Calculated properties

Ta-Ru-Co-Ni compound Ta2RuCo3Ni2 (Cmmm); DFT-PBEsol; incompressibility 261 GPa
cesium copper arsenide (CsCuAs) (C2/m), under biaxial strain of -0.5% in the (100) plane; r2SCAN+D3(BJ); DOS within ~0.2 eV of EF 0.611 states/eV per atom
LaAuCu2 (R3m); BLYP; theoretical band gap 0.00 eV
ZnBiNO (P4/nmm), external pressure of 12 GPa; DFT-r2SCAN; mean atomic volume 12.6 Å³ per atom
Ag3VS3Te (R3m); DD-RSH-CAM; theoretical Eg (direct) 2.346 eV
Zr-W-Pd compound Zr6WPd (I4/mmm); mBEEF; formation energy per atom -0.13 eV/atom
silver fluoride (AgF), 2D slab, +2% equibiaxial in-plane strain; AM05; IP 5.76 eV
IrSbTe (Pmn21); DFT-r2SCAN; mean atomic volume 23.2 Å³ per atom
lithium gallium sulfide (LiGaS2) (P-4m2); DFT-HSE06; theoretical band gap 3.38 eV [experiment: LiGaS2 (Pna21): band gap 4.15 eV]
Ag-Ni compound Ag8Ni (I4/mmm), under biaxial strain of +3% in the (001) plane; DFT-r2SCAN; out-of-plane strain ε⊥ for the (001) orientation -4.646 %
VSi2 (Pnma); DFT (LDA); formation energy per atom -0.42 eV/atom [experiment: VSi2 (P6222): formation enthalpy -122 kJ/mol, or -0.422 eV/atom (298 K, Knudsen effusion mass spectrometry)]
Mn-Co-Zn compound MnCoZn2 (I4/mmm), external pressure of 3 GPa; DFT-HSE06; DOS within ~0.2 eV of EF 0.225 states/eV per atom; spin polarization around the Fermi energy 10.20 %; largest atomic spin magnetic moment 3.907 μ_B
Na2CdBr4 (Cmmm); SevenNet-l3i5 (machine-learned potential); formation energy per atom -1.37 eV/atom
SiO2 (P21/c); PET-OMAD-S (machine-learned potential); mean atomic volume 16.5 Å³ per atom [experiment: SiO2 (P3221): volume 12.58 Å³/atom (298 K, diffraction)]
vanadium cadmium oxide (V4CdO10) (Amm2); DFT-r2SCAN; longest Cd bond length in the first coordination shell 2.212 angstrom
calcium hydride (CaH2) (P42/mnm); r2SCAN+D3(BJ); 50th-percentile optical transition energy 7.098 eV; total energy with respect to the P63/mmc structure 86.57 meV/atom